{"formula": "cubic perovskite SnBaO₃", "measured": "volume 13.87 Å³/atom (diffraction)", "xc": "HSE12", "cell volume per atom [Å³ per atom]": 14}